Simulation summary

## P4/nmm BiOI(001) on Fm-3m PbSe(100)
r2SCAN+rVV10 results
work of separation: 0.284 J/m²
shortest distance across: 3.60 Å
interface dipole: -0.0381 eV

## Fm-3m KF(100) on Pm-3m K3OI(100), fit 2
r2SCAN+rVV10 results
work of separation: 0.285 J/m²
shortest distance across: 2.70 Å
interface dipole: -0.269 eV

## TiSi2 on Si(001)
DFT (r2SCAN) results
interface energy: 1.54 J/m²

## YCuSn (space group P63/mmc)
r2SCAN+rVV10 results
volume: 21.6 Å³ per atom

## cinnabar mercury(II) telluride
r2SCAN+rVV10 results
bulk modulus: 27 GPa
measured: HgTe (F-43m): bulk modulus = 42.3 GPa

## Fm-3m KBr(110) on F-43m SiGe(110)
r2SCAN+rVV10 with HSE06 band edges results
valence offset (film less substrate): -4.29 eV
conduction offset (film less substrate): 0.218 eV

## SrZn2As2(10-11) (P-3m1) with a magnesium oxide (100) (Fm-3m) overlayer
r2SCAN+rVV10 with HSE06 band edges results
valence offset (film less substrate): -3.22 eV
conduction offset (film less substrate): 2.39 eV

## RhLaSiO (space group P4/nmm)
DFT (r2SCAN) results
calculated band gap: 0.00 eV

## P212121 BaSiO3(001) on F-43m ZnS(110)
r2SCAN+rVV10 results
work of separation: 0.873 J/m²
shortest distance across: 2.01 Å
interface dipole: -2.33 eV

## Ba3Cd2Sb2F4 (space group I4/mmm)
an estimate of the branch point (r2SCAN+rVV10) results
height of the branch point above the valence-band top: -0.64 eV

## R-3c AlF3(01-12) on P41212 SiO2(001)
r2SCAN+rVV10 results
shortest distance across: 1.67 Å
interface dipole: 1.02 eV

## bilayer with MoSSe on top of platinum disulfide
r2SCAN+rVV10 with HSE06 band edges results
remark: this method failed a lab check: barrier for holes
hole barrier from the lower sheet into the upper: -1.24 eV